First-principles data

trigonal GeO$_8$Si$_2$W [P3m1, No. 156]; DFT-r2SCAN; theoretical density: 3.006 g cm⁻³; average nearest-neighbour interatomic distance: 1.650 Å; cell length a: 5.491 Å; c lattice constant: 9.322 Å; average distance from the W site to its 4 nearest neighbors: 1.887 Å
trigonal F$_6$GaNiTl [P$\bar{3}$1c, No. 163]; PBE+U; maximum local spin moment: 1.860 Bohr magnetons
tetragonal CuO$_6$ScTi$_2$ [I$\bar{4}$2m, No. 121]; DFT-r2SCAN; heat of formation: -2.83 eV per atom
hexagonal MgTl$_3$ [P6$_3$/mmc, No. 194], uniaxial strain ∥ [11$\bar{2}$0]: +3%; DFT (LDA); c lattice constant: 5.343 Å; theoretical density: 10.49 g cm⁻³; average nearest-neighbour interatomic distance: 3.243 Å; shortest Mg–neighbor distance in the first coordination shell: 3.242 Å; distance from magnesium to the furthest atom in its first coordination sphere: 3.401 Å; average strain perpendicular to the loading direction: -1.394 %
cubic Ba$_2$O$_6$RuTi [Fm$\bar{3}$m, No. 225]; PBE+rVV10L; DOS near E$_F$ (about ±0.2 eV): 0.244 states/eV per atom; near-E$_F$ spin polarization: -83.49 %; maximum local spin moment: 1.358 Bohr magnetons
orthorhombic GeO$_4$Si [Cmmm, No. 65], +0.5% biaxial strain parallel to (100); PET-OMAD-S (machine-learned potential); average volume per atom: 8.7 A^3/atom
monoclinic N$_2$P$_2$Sn$_3$ [P2$_1$/m, No. 11]; DFT-PBEsol (remark: without LO-TO splitting); ω$_{max}$(Γ): 758 cm⁻¹
orthorhombic elemental selenium [Pbam, No. 55]; r²SCAN+D4; average volume per atom: 25.2 A^3/atom [experimental value: Se (P21/c): volume = 28.47 Å³/atom (173 K, diffraction)]
orthorhombic GeO$_4$Ti [Cmmm, No. 65]; DFT-PBE; average volume per atom: 10.3 A^3/atom
CoAl2 [Fddd]; PW91 (remark: doubtful: it includes the strain energy of another functional's geometry); heat of formation: -0.46 eV per atom
trigonal In$_3$P$_2$Sb [P3m1, No. 156]; AM05 (remark: doubtful); Hill-averaged shear modulus G$_H$: 23.19 GPa; E$_{VRH}$: 60.75 GPa; stiffness matrix element C11: 85.10 GPa; stiffness matrix element C12: 42.44 GPa; stiffness matrix element C13: 29.79 GPa; stiffness matrix element C33: 104.4 GPa
LiBaF3 [Pm-3m]; HSE06@PBE; calculated direct band gap: 8.876 eV [experimental value: optical gap = 10.08 eV (single crystal, VUV absorption edge)]